DFT results

When C2H4N2S2 (P2_1/c) (under 4 GPa) is calculated with GW (G0W0 from r2SCAN), the computed lowest direct bandgap is 3.840 eV.
We ran HSE06 hybrid DFT on BiYLa2O4Te2 (Amm2) ([010] axis strained uniaxially by -2%) and found that its computed lowest direct bandgap is 2.000 eV.
When CdLi2STe (P3m1) is calculated with HSE06 hybrid DFT, the computed lowest direct bandgap is 2.408 eV and the hole conductivity effective mass (directional harmonic mean) is 0.371 m0.
When CH4N2Se (P4/nmm) (under 0.5 GPa) is calculated with GW (G0W0 from r2SCAN), the computed lowest direct bandgap is 6.440 eV.
When Ag2CO3 (P21/m) (-0.75% uniaxial strain along [100]) is calculated with DD-r2SCANH, the computed lowest direct bandgap is 3.296 eV.
We ran DD-r2SCANH on WMoLa2N6 (R3) (constrained to the Lu2MoWN6 lattice) and found that its computed lowest direct bandgap is 1.796 eV and its median optical transition energy is 4.403 eV.
We ran HSE06 hybrid DFT on wurtzite ZnTe (P63mc) and found that its computed lowest direct bandgap is 2.177 eV and its hole conductivity effective mass (directional harmonic mean) is 0.289 m0. In experiments on ZnTe (P63mc), the band gap is 2.3 eV (nanostructure, micro-photoluminescence of single nanowires at room temperature). In experiments on ZnTe (phase not stated), the hole mass is 0.6 m_e (300 K, zincblende and wurtzite not distinguished).
When Ba2YNbO6 (barium yttrium niobate) (Fm-3m) (+2.4% (001) biaxial strain) is calculated with AM05, the computed lowest direct bandgap is 2.764 eV. Measurements on unstrained Ba2YNbO6 (Fm-3m) find a band gap of 3.8 eV (powder, diffuse reflectance).
We ran DD-PBE0 on HgZnMg2Se4 (Cm) ([100] axis strained uniaxially by +1%) and found that its computed lowest direct bandgap is 1.904 eV.
When In2Pb2O5 (Immm) is calculated with r2SCAN meta-GGA, the computed lowest direct bandgap is 1.273 eV.
When GaIn5Se6 (Cm) (+2% (001) biaxial strain) is calculated with N12-SX, the computed lowest direct bandgap is 0.895 eV.
When In2TeSe (Fmmm) (-1.5% (010) biaxial strain) is calculated with mBJ, the computed lowest direct bandgap is 0.199 eV.
We ran DFT-LDA on CBr4 (tetrabromomethane) (C2/c) and found that its computed lowest direct bandgap is 2.758 eV.
When Al2Ga2NP3 (Cm) is calculated with HSE12s, the computed lowest direct bandgap is 1.184 eV.
When Pb2Li4S5O (Cm) is calculated with DFT (PBEsol), the computed lowest direct bandgap is 0.392 eV.
We ran GW (G0W0 from HSE06) on CO2 (carbon dioxide) (P6_222) and found that its computed lowest direct bandgap is 10.30 eV.
When C6H10S2 (P2_1/c) (+1.5% (001) biaxial strain) is calculated with HISS, the computed lowest direct bandgap is 5.378 eV and the hole conductivity effective mass (directional harmonic mean) is 1.572 m0.
When InSbF6 (R-3) is calculated with mBEEF, the computed lowest direct bandgap is 3.941 eV.
When Cl (elemental chlorine) (Pbca) (under 6 GPa) is calculated with HSE12s, the computed lowest direct bandgap is 3.619 eV and the hole conductivity effective mass (directional harmonic mean) is 1.728 m0.
We ran vdW-DF3-opt1 on tetragonal calcium titanium oxide (uniaxial [001] strain of -2.25%, laterally clamped) and found that its computed lowest direct bandgap is 2.366 eV. In the lab, unstrained CaTiO3 (orthorhombic perovskite, Pnma) shows a smallest direct gap of 3.5 eV (Gamma-Gamma, approximate).
We ran PBE0 on YNaSSe (R3m) and found that its computed lowest direct bandgap is 4.526 eV.
We ran DD-r2SCANH on cadmium germanium diphosphide chalcopyrite (+1.6% (110) biaxial strain) and found that its computed lowest direct bandgap is 1.475 eV and its median optical transition energy is 4.395 eV. In the lab, unstrained CdGeP2 (chalcopyrite, I-42d) shows a band gap of 1.8 eV (298 K).
When IrTeF (P3m1) is calculated with HSE06+D3, the computed lowest direct bandgap is 2.542 eV, the G_Hill is 25.56 GPa, the Hill Young's modulus EH is 64.94 GPa, the second-order elastic constant C11 is 153.3 GPa, the second-order elastic constant C12 is 54.70 GPa and the second-order elastic constant C13 is 24.94 GPa.
When C10H6I6N2O2 (P-1) is calculated with DD-PBE0, the computed lowest direct bandgap is 2.950 eV.
We ran r2SCAN0 on rhombohedral LaAlO3 (R-3c) and found that its computed lowest direct bandgap is 6.665 eV. Measurements on it find a band gap of 5.6 eV (single crystal, optical measurement).
When Sn2GeZnSe4 (Pm) is calculated with r2SCAN meta-GGA, the computed lowest direct bandgap is 0.490 eV.
When GaAlPAs (P3m1) is calculated with HSE06 hybrid DFT, the computed lowest direct bandgap is 2.001 eV and the hole conductivity effective mass (directional harmonic mean) is 0.244 m0.
When CdInCsCl6 (P312) (constrained to the CsGaCdCl6 lattice) is calculated with HSE06 hybrid DFT, the computed lowest direct bandgap is 5.201 eV.
When RbNbO3 (rubidium niobate) (R3m) is calculated with DFT (PBEsol), the computed lowest direct bandgap is 3.193 eV.
We ran GW (G0W0 from PBE) on rutile magnesium difluoride (P4_2/mnm) (-3% (001) biaxial strain) and found that its computed lowest direct bandgap is 11.74 eV. Measurements on unstrained MgF2 (P42/mnm) find a band gap of 12.4 eV (reflectance).
We ran HSE06 hybrid DFT on NaIF (I4/mmm) and found that its computed lowest direct bandgap is 1.571 eV and its hole conductivity effective mass (directional harmonic mean) is 0.782 m0.
When NiRbO6I (P312) (under 6 GPa) is calculated with HSE06 hybrid DFT, the computed lowest direct bandgap is 3.354 eV.